Crystal & Symmetry & System & Functional & Calculated band gap [eV] & expt. \\
\hline
SnIrZrLi & F-43m & - & vdW-DF-C09 & 1.52 & - \\
In3AlP4 & R3m & +1.5% shear strain between [11-20] and [0001] & mBEEF & 1.68 & In3AlP4 (alloy, P63mc): band gap = 2.05 eV (nanostructure, 300 K, cathodoluminescence) \\